Computed values

Mg2ZnHgSTe3 in Pmm2, +1% biaxial strain in the (001) plane by MACE-MPA-0 (machine-learned potential) => volume per atom 31 A^3/atom
LuIn3 in Pm-3m by r²SCAN => volume per atom 24 A^3/atom [experiment: volume 23.59 Å³/atom (diffraction)]
SrSnO3 in Imma by LAK => volume per atom 13 A^3/atom [experiment: SrSnO3 (Pnma): volume 13.07 Å³/atom (diffraction)]
Zn4TeSe3 in R3m by GGA-PBEsol => volume per atom 24 A^3/atom